DFT results

CuBiO2 (No. 71), (010) biaxial strain, ε = -1.5% | LAK | volume 17.0 Å³ per atom
zinc-blende AlSb | PET-OMAD-S (machine-learned potential) | volume 29.1 Å³ per atom [lab value: volume = 28.86 Å³/atom (diffraction)]
zinc-blende BP (F-43m), -3% biaxial strain in the (111) plane | DFT-PBE | volume 11.1 Å³ per atom [lab value: unstrained BP (F-43m): volume = 11.68 Å³/atom (diffraction)]
Sr2RuSnO6 (No. 87), (100) biaxial strain, ε = -0.5% | MACE-MPA-0 (machine-learned potential) (remark: not the ground state) | volume 13.2 Å³ per atom
SnSi3CGe3 (Pm), +3% biaxial strain in the (001) plane | GFN1-xTB (tight binding) | volume 20.9 Å³ per atom
YTiO3 (No. 221) | DFT-PBE | volume 11.7 Å³ per atom [lab value: YTiO3 (Pnma): volume = 11.47 Å³/atom (127 K, diffraction)]
PbTaNb2O6 (No. 38) | MACE-MPA-0 (machine-learned potential) | volume 13.5 Å³ per atom
3C-Ag | EAM (force field) | volume 17.1 Å³ per atom [lab value: volume = 17.06 Å³/atom (diffraction)]
CsTlSn2Cl6 (No. 123) | DFT-PBEsol | volume 32.8 Å³ per atom
ordered PdGe0.5Si0.5 (No. 26), (001) biaxial strain, ε = +1.5% | PET-OMAD-S (machine-learned potential) | volume 15.4 Å³ per atom
SrPbSn2O6 (No. 123) | MACE-MPA-0 (machine-learned potential) | volume 13.9 Å³ per atom
AgCuHgI4 (No. 16), (001) biaxial strain, ε = +1% | DFT-PBE | volume 37.9 Å³ per atom
Li8CoO6 (No. 185) | MACE-MPA-0 (machine-learned potential) | volume 9.7 Å³ per atom
K2CuSb (No. 63) | DFT-PBE | volume 33.3 Å³ per atom
AgCu2Al (No. 216), 6 GPa | MS2 | volume 13.0 Å³ per atom
ordered Mg0.2Zn0.8O (No. 8), (100) biaxial strain, ε = -0.5% | PET-OMAD-S (machine-learned potential) | volume 11.8 Å³ per atom
RbO3Cl (R3m), +1.6% uniaxial strain along [1-100] | DFT-PBE | volume 19.5 Å³ per atom [lab value: unstrained RbO3Cl (R3m): volume = 17.51 Å³/atom (diffraction)]
Ti2TaNbRu4 (No. 123), (001) biaxial strain, ε = +0.8% | DFT-PBEsol | volume 14.9 Å³ per atom
Zn3HgSeTe3 (No. 160) | DFT-PBEsol | volume 28.2 Å³ per atom
BaMnSO2 (No. 123) | DFT (LDA) | volume 14.1 Å³ per atom
Sr2CdOsO6 (No. 225) | MACE-MPA-0 (machine-learned potential) | volume 14.4 Å³ per atom
CO2 (P6222), at 6 GPa | DFT (LDA) | volume 7.8 Å³ per atom [lab value: CO2 (Pa-3) at ambient pressure: volume = 14.82 Å³/atom (150 K, diffraction)]
thortveitite-type In2Ge2O7 (No. 12) | DFT-PBEsol | volume 13.1 Å³ per atom [lab value: volume = 12.54 Å³/atom (diffraction)]
Sn8C7Ge (No. 156) | rev-vdW-DF2 | volume 17.6 Å³ per atom